First-principles data

cubic lanthanum chromium oxide by MACE-MPA-0 (machine-learned potential) (remark: not the ground state) -> V/N 12.1 A^3/atom [measured: volume = 11.86 Å³/atom (diffraction)]
CdI2-type hafnium(IV) selenide, sheared by +4.5% between the [112̄0] and [0001] axes by PET-OMat-S+D3(BJ) (machine-learned potential) -> strain energy per atom 2.542 meV atom⁻¹, shearing stress 0.722 GPa
LuSbAs (#5), uniaxially strained by -1.5% along [010] by PET-OMat-S (machine-learned potential) -> V/N 23.9 A^3/atom
matlockite PbFCl, (100) biaxial strain, ε_∥ = -3%, ε_⊥ = 0 by HSE06@PBE -> computed VBM–CBM gap 4.37 eV [measured: unstrained PbFCl (P4/nmm): band gap = 5.2 eV (single crystal, reflection spectroscopy)]
Sr2ZrPbO6 (Amm2) by PBEsol -> calculated density 6.427 g/cm^3, mean NN distance 2.169 Å, unit cell dimension a 8.337 Å, lattice parameter b 5.916 Å, cell length c 5.969 Å, mean bond length between the Pb site and its 4 nearest neighbours 2.108 Å
TiHfC2 (P63mc) by SCAN -> computed VBM–CBM gap 0.00 eV
Fe₂Pt₃Ni₃ (#65), uniaxially strained by -1.5% along [010] by MACE-MPA-0 (machine-learned potential) -> V/N 13.2 A^3/atom
ordered Cd₀.₅Zn₀.₅Se (#186) by LDA+U -> hole effective mass (harmonic mean over directions) 0.160 m0